Task: estimate the HSE06 result for SrPb3O6 in R3.
Answer: calculated band gap 0.98 eV

Q: What does PBEsol give for InSn4 in Cmmm?
A: The calculated band gap is 0.00 eV.

Task: estimate the HSE06 result for TeCl6 in R-3.
Answer: calculated band gap 2.22 eV

Q: What does an optimally tuned hybrid with spin-orbit coupling give for LiCa3NbN4 in P-1?
A: The calculated band gap is 3.32 eV.

Task: estimate the HSE06 result for Sc2SeSI2 in Pmm2.
Answer: calculated band gap 2.11 eV

Task: estimate the HSE06 result for CsPd2Se3 in R-3m.
Answer: calculated band gap 1.31 eV

Task: estimate the r2SCAN result for SrLaTi2O6 in I-42m.
Answer: calculated band gap 0.00 eV

Task: estimate the HSE06+D3 result for Hg(NH2)F in Pmma.
Answer: calculated band gap 4.87 eV

Q: What does DD-RSH-CAM with spin-orbit coupling give for KAg3S2 in P-3m1?
A: The calculated band gap is 3.77 eV.

Q: What does r2SCAN+D4 give for LuOCl in R-3m?
A: The calculated band gap is 4.99 eV.

Q: What does HSE06 give for Cu2PdWSe4 in P-42m?
A: The calculated band gap is 1.43 eV.

Q: What does r2SCAN give for RbNaGe2I6 in P1?
A: The calculated band gap is 2.15 eV.

Task: estimate the HSE06 result for K2ZnGeO4 in I-4.
Answer: calculated band gap 4.71 eV

Task: estimate the DD-r2SCANH with spin-orbit coupling result for SbCl3 in P63/m.
Answer: calculated band gap 3.89 eV

Task: estimate the an optimally tuned hybrid with spin-orbit coupling result for LiWO3(OH) in P-1.
Answer: calculated band gap 5.42 eV

Task: estimate the HSE06 result for Li3Zn2SbO6 in C2/m.
Answer: calculated band gap 4.55 eV

Task: estimate the HSE06 result for Rb2LuInF6 in Fm-3m.
Answer: calculated band gap 4.38 eV

Task: estimate the HSE06 result for double perovskite Ba2ScNbO6.
Answer: calculated band gap 4.23 eV

Task: estimate the HSE06 result for LiMg3GaO5 in Cm.
Answer: calculated band gap 5.86 eV

Q: What does r2SCAN give for Sr2PdTiO6 in P-62c?
A: The calculated band gap is 2.08 eV.

Task: estimate the DD-r2SCANH with spin-orbit coupling result for RbReO4 in I41/a.
Answer: calculated band gap 8.01 eV

Task: estimate the HSE06 result for TlMg2SbTe4 in R-3m.
Answer: calculated band gap 0.34 eV

Task: estimate the HSE06 result for Ba2HfSnO6 in Fm-3m.
Answer: calculated band gap 5.91 eV

Q: What does HSE06 give for Ruddlesden–Popper KLaTiO4?
A: The calculated band gap is 4.12 eV.
As measured, it has a band gap of 4.09 eV (powder).